DFT results

With HSEsol, we obtain for Mg2HfZrO6 (R3) a calculated electronic band gap of 6.4 eV.
With PBE, we obtain for a substitutional Zn impurity at the Pt site in C15 CaPt₂ (1/16 substitution) a ΔE_sub of 0.3 eV.
With PBEsol, we obtain for Al4ZrTiO10 (Amm2) (remark: doubtful: the cell and its end members may not have kept one structure) a mixing enthalpy with respect to Cmcm Al₂TiO₅ and Cmcm Al₂ZrO₅ of 3.293 meV per atom.
Calculations on a neutral Li vacancy defect (site 1 of 2) in tetragonal Li₂FeNiO₄ (#119) (32-atom host supercell) with LDA (remark: doubtful) yield an average DOS within approximately ±0.4 eV of the Fermi level of 0.530 states/eV per atom, a degree of spin polarisation around EF of -42.35 % and a cell spin magnetic moment of 11.76 μB.
With PBE, we obtain for a substitutional As impurity at the Se site (next to 2 Nb and 1 W) in a sheet of NbWS₂Se₂ (8.33% As-doped, at an in-plane biaxial strain of +1.6%) a geometric thickness (center to center of the outermost atoms) of 3.443 angstrom, a mean dopant–neighbour distance over the 3 closest atoms of 2.632 angstrom and a relative variation of the area per atom of 0.000 %.
With HSE06@PBE, we obtain for a sheet of WMoS4 (Cm) (2 layers) a calculated electronic band gap of 1.8 eV. Experimentally, WMoS4 (alloy, P63/mmc) has a band gap of 2.2 eV (1 layer, 300 K, scanning tunnelling spectroscopy).
With PBE+D3(BJ), we obtain for a two-dimensional crystal of monoclinic SnPtS₂Se₂ (#6) (2 monolayers) an average nearest-neighbor distance of 2.479 angstrom, a geometric thickness (center to center of the outermost atoms) of 8.315 angstrom and an average layer spacing d_avg of 5.391 angstrom.
Calculations on hexagonal TaNbW₂S₄Se₄ (#187) with PBE+D3(BJ) (remark: doubtful: the cell and its end members may not have kept one structure) yield a mixing enthalpy with respect to P6̄m2 NbWS₂Se₂ and P6̄m2 TaWS₂Se₂ of -0.068 meV per atom.
With PBE+D3, we obtain for tetragonal MgCdSe₂(110) surface (#122) (slab thickness = 4.2 Å) (remark: doubtful: it includes the strain energy of another functional's geometry) a surface energy per unit area of 0.5 J/m².
Calculations on C40 CrSi₂(0001) surface (#180) (slab thickness = 4.2 Å) with PET-OMat-S (machine-learned potential) yield a surface energy per unit area of 1.8 J/m².
With r2SCAN, we obtain for orthorhombic TaWN₂(100) surface (#44) (slab thickness = 8.7 Å) an electron work function of 4.6 eV.
With PBE, we obtain for rhombohedral Ga₂AlB₂P₅(112̄0) surface (#160) (slab thickness = 5.4 Å) (remark: doubtful: the cells may differ in a second way, such as a distortion that only some of them made, so their differences needn't come from the stated change) a shortest interatomic distance of 1.890 angstrom.
Calculations on a neutral Cd vacancy defect in rhombohedral CdAl₄ (#166) (35-atom host supercell) with revPBE yield an average DOS within approximately ±0.4 eV of the Fermi level of 0.378 states/eV per atom.
With PBE+D3(BJ), we obtain for a two-dimensional crystal of monoclinic In₈Te₂Se₅S (#6) (2 monolayers) an energy of cleavage of 0.3 J/m².
Calculations on Heusler Ni₂MnIn(110) surface (slab thickness = 4.3 Å) with MACE-MPA-0 (machine-learned potential) yield a surface energy per unit area of 1.2 J/m².
Calculations on neutral B at an interstitial site in trigonal Nb₃C₂I (#164) (24-atom host supercell) with r2SCAN yield an average DOS within approximately ±0.4 eV of the Fermi level of 0.391 states/eV per atom.